DFT results

Pt$_4$Al$_5$Si$_3$ (platinum aluminum silicide) [P$\bar{4}$3m]
functional: DFT-r2SCAN
volume: 16.5 Å³/atom

Cs$_3$BN$_2$ [C2/c]
functional: r2SCAN+rVV10
volume: 24.7 Å³/atom

intermetallic CaGa$_2$ [P6$_3$/mmc]
functional: DFT-r2SCAN
volume: 21.0 Å³/atom

Li2Mg2AgGa5 [P42/m]
functional: DFT-r2SCAN
volume: 16.9 Å³/atom

CaGeP$_2$Se$_6$ [P2$_1$]
functional: DFT-r2SCAN
volume: 25.8 Å³/atom

RbTlCl$_2$ (rubidium thallium chloride) [P4/mmm]
functional: r2SCAN+rVV10
volume: 28.3 Å³/atom

AgTaF$_6$ (silver tantalum fluoride) [R$\bar{3}$]
functional: DFT-r2SCAN
volume: 13.5 Å³/atom
observed: AgTaF6 (P42/mcm): volume 14.98 Å³/atom (diffraction)

ThSe (thorium selenide) [P6$_3$/mmc]
functional: DFT-r2SCAN
volume: 26.7 Å³/atom
observed: ThSe (Fm-3m): volume 25.35 Å³/atom (diffraction)